formula	space group	system	method	remark	result	experiment
silver aluminum sulfide	Amm2	-	r2SCAN+D4	-	calculated band gap 0.3 eV	AgAlS2 (I-42d): band gap 3.13 eV (single crystal, room-temperature gap)
KCN<sub>5</sub>O<sub>2</sub>	Cc	-1% isotropic strain within the (001) plane	HSE06	-	volume 15 Å³ per atom	-
Cu<sub>2</sub>CdGeSe<sub>2</sub>Te<sub>2</sub>	Fmm2	-	r2SCAN	-	density of states within about 0.2 eV of the Fermi level 0.031 states/eV per atom	-
P	Pm-3m	at 5 GPa	SCAN+rVV10	-	density of states within about 0.2 eV of the Fermi level 0.279 states/eV per atom; mean Fermi velocity 16.80 10⁵ m/s	-
Rh<sub>4</sub>CoSi<sub>2</sub>	R-3m	up-up-down magnetic order	PBEsol	doubtful	energy relative to the parallel start -10.71 meV per Co atom	-
MnRh<sub>5</sub>Cu<sub>2</sub>	I4/mmm	+1.6% isotropic strain within the (100) plane	HSEsol	-	calculated band gap 0.0 eV	-
Rb<sub>2</sub>MnBr<sub>4</sub>	I4/mmm	-	rSCAN	not the ground state	magnetic moment 0.7 μB per atom	-
GeSi<sub>7</sub>	R-3m	-	PBEsol	-	formation energy 0.0 eV per atom	-